Computed values

GaB4P5 (Cm) / GFN1-xTB (tight binding) / B_0: 130 GPa
ordered SrHf0.5Ti0.5O3 (P4/mmm) / GGA-PBEsol / cell length a: 5.654 Å / lattice parameter c: 4.033 Å / mass per unit volume: 6.410 g/cc / average nearest-neighbor distance ⟨d_NN⟩: 2.141 Å / shortest Hf–X distance (X in the first shell): 2.016 Å / longest Hf bond length in the first coordination shell: 2.057 Å
SiC (P-6m2), -2% uniaxial strain along [1-100] / r2SCAN+rVV10 / volume per atom: 14 Å³ per atom; vs expt.: unstrained SiC (R3m): volume 10.36 Å³/atom (diffraction)
Cu2ZnGeTe4 (I-42m), -1.5% uniaxial strain parallel to [001] / PET-OMat-S (machine-learned potential) / elastic strain energy: 0.761 meV/atom / σ (uniaxial, tension positive): -0.565 GPa
SnGeSi6 (P3m1) / GGA-PBE / volume per atom: 22 Å³ per atom
Na8Ni5O10 (Cm) / PBE+U / ΔE_f: -1.3 eV atom⁻¹
NaMnP (P4/nmm) / PET-OMat-S (machine-learned potential) / volume per atom: 17 Å³ per atom
In7PAs6 (R3) / GFN1-xTB (tight binding) / volume per atom: 28 Å³ per atom
TaNbN2 (C2/m), +3% biaxial strain in the (001) plane / MACE-MPA-0 (machine-learned potential) / elastic strain energy: 35.41 meV/atom / average in-plane normal stress (+ tensile, − compressive): 16.54 GPa
ordered Na0.5Li0.5S (P63/mmc), under biaxial strain of +2.25% in the (0001) plane / r²SCAN / calculated band-gap energy: 1.5 eV
PtNi3Al4 (R3), +0.5% uniaxial strain parallel to [0001] / PET-OMAD-S (machine-learned potential) / volume per atom: 13 Å³ per atom
Zr2TiTaSi4 (Pmm2) / r²SCAN / calculated band-gap energy: 0.0 eV
Sn2ZrTiO6 (P4/mmm) / r²SCAN (remark: doubtful) / electron effective mass m*: 0.79 m_e
BiSbTe3 (Pmc21), under biaxial strain of -0.8% in the (001) plane / PET-OMAD-S+D3(BJ) (machine-learned potential) / elastic strain energy: 0.739 meV/atom / average in-plane normal stress (+ tensile, − compressive): -0.494 GPa
Hf3W3Zr2C4 (P3m1), under biaxial strain of +3.6% in the (0001) plane / GGA-PBEsol / strain along the (0001) plane normal: -2.252 %
LaMnCoGe2 (I-4m2) / GGA-PBE (remark: not the ground state; doubtful) / mass per unit volume: 7.354 g/cc / average nearest-neighbor distance ⟨d_NN⟩: 2.582 Å / cell length a: 4.117 Å / lattice parameter c: 10.60 Å / mean distance between the cobalt site and the 4 closest atoms: 2.423 Å
ordered In0.5Al0.5P (P-4m2), under biaxial strain of -1% in the (001) plane / GGA-PBEsol / softest optical mode frequency at q = 0 (negative if unstable): 58.80 cm^-1 / average ε_∞: 9.568 / directionally averaged long-wavelength refractive index: 3.093; vs expt.: In0.5Al0.5P (alloy, F-43m): refractive index 2.9251 (film, at 1735.21 nm, spectroscopic ellipsometry at 1.735 µm)
ordered Hf0.5Zr0.5GeO4 (I-4m2) / MACE-MPA-0 (machine-learned potential) / B_0: 194 GPa
Ga2Te3 (gallium(III) telluride) (Cc) / PET-OMAD-S (machine-learned potential) / volume per atom: 30 Å³ per atom
InAuS3 (C2/c), (100) biaxial strain, ε_∥ = +2.4%, ε_⊥ = 0 / HSE06@PBE / calculated minimum direct energy gap: 1.439 eV
Ru2Ir5Co5 (P3m1), under biaxial strain of +3% in the (10-10) plane / PET-OMat-S (machine-learned potential) / volume per atom: 14 Å³ per atom
HfVTiN3 (P-3m1), P-3m1 ordering, 33% unlike pairs / GGA-PBEsol / volume per atom: 10 Å³ per atom
HfTa2WC4 (R3m) / MACE-MPA-0 (machine-learned potential) / G_Hill: 197.8 GPa / polycrystalline Young's modulus (Hill): 501.4 GPa / elastic stiffness coefficient c11: 611.0 GPa / elastic stiffness coefficient c12: 218.2 GPa / elastic stiffness coefficient c13: 249.9 GPa / elastic stiffness coefficient c33: 578.9 GPa
ordered Cd0.25Mg0.25Hg0.5S0.25Te0.75 (Aem2) / HSE06 / calculated band-gap energy: 0.9 eV
zinc-blende gallium arsenide (F-43m), under biaxial strain of +2.4% in the (110) plane / LDA / elastic strain energy: 12.36 meV/atom / average in-plane normal stress (+ tensile, − compressive): 3.571 GPa
Mg3Al4 (C2/m), +1% biaxial strain in the (001) plane / LDA / volume per atom: 18 Å³ per atom
RuPt (P4/mmm), (001) biaxial strain, ε_∥ = +1.6%, ε_⊥ = 0 / LDA / calculated band-gap energy: 0.0 eV
HgPSe2 (R-3m) / PET-OMat-S (machine-learned potential) / elastic stiffness coefficient c44: 8.88 GPa / Poisson's ratio from the Hill-averaged bulk and shear moduli: 0.391 / v_L (polycrystal): 3.233 km/s / aggregate shear-wave velocity V_S: 1.367 km/s / θ_D from elastic constants: 163.8 K
KCrAs2S7 (C2), under biaxial strain of +1.6% in the (001) plane / GGA-PBE / calculated band-gap energy: 0.5 eV
Cd5ZnO6 (P-3m1), under biaxial strain of +4.5% in the (0001) plane / GGA-PBEsol / calculated band-gap energy: 0.0 eV; vs expt.: Cd5ZnO6 (alloy, Fm-3m): optical gap 2.88 eV (film, optical absorption)
Hg2BeTe3 (Imm2) / GGA-PBE / ΔE_f: -0.2 eV atom⁻¹
NaFeO2 (sodium ferrite) (C2/m), under biaxial strain of +0.75% in the (001) plane / LAK / total magnetic moment per atom: 0.0 Bohr magnetons per atom; vs expt.: unstrained NaFeO2 (R-3m): saturation moment per atom 1.25 μB (in a saturating field, pulsed-field magnetization to 25 T)